{"compound": "CrVO3", "space_group": "R3c", "method": "r2SCAN+U", "ρ [g/cm3]": 5.05}
{"compound": "K3Cr4F12", "space_group": "R-3", "method": "r2SCAN+U+rVV10", "largest atomic magnetic moment [Bohr magnetons]": 3.09, "saturation magnetic polarisation Js [T]": 0.65, "energy of the lowest non-ferromagnetic order relative to the ferromagnetic state [meV per magnetic atom]": 12.8}
{"compound": "Gd2S3", "space_group": "I-42d", "method": "r2SCAN+rVV10", "formation energy per atom [eV per atom]": -2.37}
{"compound": "PaOF3", "space_group": "R-3c", "system": "ion: F, by: vacancy", "method": "the learned potential PET-MAD (on structures that it relaxed and DFT didn't)", "Em for F vacancy migration (ML potential) [eV]": 0.02, "activation energy for fluorine migration in all three dimensions by the vacancy mechanism, from a machine-learned interatomic potential [eV]": 0.02}
{"compound": "Li2CdSiSe2S2", "space_group": "Pmn21", "method": "r2SCAN meta-GGA", "total magnetic moment per atom [μB per atom]": 0.00}
{"compound": "Co3V3S8", "space_group": "R-3m", "method": "r2SCAN meta-GGA", "ρ [g/cm3]": 4.13, "formation energy ΔEcp relative to the most competing phases [meV atom⁻¹]": 45, "atomization energy per atom [eV per atom]": 4.58}
{"compound": "ThFeNi2Pt2", "space_group": "Amm2", "method": "r2SCAN meta-GGA", "V/N [Å^3/atom]": 15.9}
{"compound": "Ag2NiFeO4", "space_group": "C2/m", "method": "r2SCAN+U", "ρ [g/cm3]": 6.83, "formation energy ΔEcp relative to the most competing phases [meV atom⁻¹]": 5, "density of states at the Fermi energy [per eV per atom]": 0.05}
{"compound": "LiNbO2", "space_group": "P63/mmc", "method": "an optimally tuned hybrid (PBE-based)", "optimally tuned αSR [%]": 15.3, "⟨r²⟩ − ⟨r⟩² of the Wannier function used for tuning [Å²]": 5.10}
{"compound": "Cs15Mn2O3", "space_group": "P-6", "method": "r2SCAN meta-GGA", "total magnetic moment per atom [μB per atom]": 0.00}
{"compound": "Ba3Se2Cl2", "space_group": "R-3m", "method": "HSE06 hybrid DFT", "computed Eg^dir [eV]": 3.82}
{"compound": "OsO2", "space_group": "P21/c", "method": "r2SCAN meta-GGA", "largest atomic magnetic moment [Bohr magnetons]": 0.48, "saturation magnetic polarisation Js [T]": 0.00, "Fermi-level spin polarization magnitude [%]": 0.0, "energy of the lowest non-ferromagnetic order relative to the ferromagnetic state [meV per magnetic atom]": -19}
{"compound": "Cs2BiSbSe4", "space_group": "P21", "method": "r2SCAN+rVV10", "total magnetic moment per atom [μB per atom]": 0.00}
{"compound": "LaPd2Al3", "space_group": "C2/m", "method": "PBEsol, Reuss's bound at 300 K", "bulk modulus in the Reuss approximation at 300 K calculated with the PBEsol functional [GPa]": 99.6}
{"compound": "Sr2CoIrO6", "space_group": "P-1", "method": "r2SCAN+U", "V/N [Å^3/atom]": 12.3}
{"compound": "Na3GdF6", "space_group": "R-3", "method": "r2SCAN+rVV10", "formation energy per atom [eV per atom]": -3.49}
{"compound": "CdGeSeBr2", "space_group": "Cmc21", "method": "r2SCAN+rVV10", "formation energy per atom [eV per atom]": -0.66}
{"compound": "BaIn2GeS6", "space_group": "P1", "method": "HSE06 hybrid DFT", "computed bandgap energy [eV]": 3.18}
{"compound": "B2 HfCo", "space_group": "Pm-3m", "method": "DFT (PBE)", "formation energy per atom [eV per atom]": -0.38, "expt.": "formation enthalpy = -85.6 kJ/mol (298 K, direct synthesis calorimetry)"}
{"compound": "Lu4Ru7Ge6", "space_group": "Im-3m", "method": "r2SCAN meta-GGA", "V/N [Å^3/atom]": 16.4, "expt.": "volume = 16.45 Å³/atom (diffraction)"}
{"compound": "FeVO4·H2O", "space_group": "P-1", "method": "DFT (PBE)", "largest atomic magnetic moment [Bohr magnetons]": 3.67, "saturation magnetic polarisation Js [T]": 0.00, "energy of the lowest non-ferromagnetic order relative to the ferromagnetic state [meV per magnetic atom]": -46}
{"compound": "NiFeO(AsO4)", "space_group": "Imma", "method": "r2SCAN meta-GGA", "V/N [Å^3/atom]": 11.8}
{"compound": "LiMn4GaSe6", "space_group": "P63", "method": "r2SCAN meta-GGA", "largest atomic magnetic moment [Bohr magnetons]": 4.25, "saturation magnetic polarisation Js [T]": 0.00, "energy of the lowest non-ferromagnetic order relative to the ferromagnetic state [meV per magnetic atom]": -99}
{"compound": "Ca2Cu2ZnSi3", "space_group": "Amm2", "method": "r2SCAN meta-GGA", "formation energy per atom [eV per atom]": -0.44}